1. cubic perovskite CsHgF3 in Pm-3m, +2% biaxial strain in the (001) plane: PW91 theoretical smallest direct gap 2.215 eV
2. InSbO₄ (indium antimonate) in P3₁21: HSE06@PBE theoretical smallest direct gap 3.329 eV
3. Cd₂I₃Cl in R-3m, (0001) biaxial strain, ε = +0.8%: HSE06@PBE theoretical smallest direct gap 2.724 eV
4. InBN₂ in Cmm2: rev-vdW-DF2 (remark: doubtful: the gap is so narrow that the bands may be crossed or inverted) theoretical smallest direct gap 0.129 eV
5. HfTiS₄ in P3m1: rVV10 theoretical smallest direct gap 0.466 eV
6. SnSe (tin monoselenide), two-dimensional (2D) nanosheet: HSE06@PBE theoretical smallest direct gap 1.179 eV
7. TaSbO₅ in Cmmm: HSE06 theoretical smallest direct gap 2.253 eV
8. cubic diamond (carbon): HSE03 theoretical smallest direct gap 6.769 eV [experiment: smallest direct gap 7.06 eV (extrapolated to 0 K, by spectroscopic ellipsometry, on type IIa diamond, or 7.14 eV by another analysis of the spectra)]
9. Sc2Al3B3N8 in Pm, at 2 GPa: LDA theoretical smallest direct gap 2.054 eV
10. Mg3P2 in Pn-3m: GW (G0W0@PBE) theoretical smallest direct gap 1.835 eV [experiment: Mg3P2 (Ia-3): band gap 1.6 eV (approximate value)]
11. Al2PSb in P3m1: PBEsol0 theoretical smallest direct gap 1.319 eV
12. Al₂GaP₂Sb in Imm2, at the lattice parameters of GaAl₂P₂As: WC theoretical smallest direct gap 0.664 eV